DFT results

At the GGA-PBEsol level, Cd3MgSSe3 in P3m1 shows a me* of 0.10 m0. According to GGA-PBEsol, RuPd3GeSi3 in R3 has a calculated bandgap of 0.00 eV. According to PBEsol+SOC, FeCo2Sn in P4/mmm (-0.8% biaxial strain in the (001) plane) has a magnetic moment of 1.27 μB per atom. Experiment gives FeCo2Sn (Fm-3m) a saturation moment per atom of 1.295 μB (film, 5 K, magnetometry). According to r²SCAN, MgAg2TeSe4 in Imma (-0.5% biaxial strain in the (010) plane) has a cell parameter a of 7.880 Å, a lattice constant b of 8.068 Å, a c-axis lattice parameter of 11.21 Å, a volumetric mass density of 6.368 g cm⁻³, a mean nearest-neighbour distance of 2.776 Å and a shortest bond length from Se to its first coordination sphere of 2.746 Å.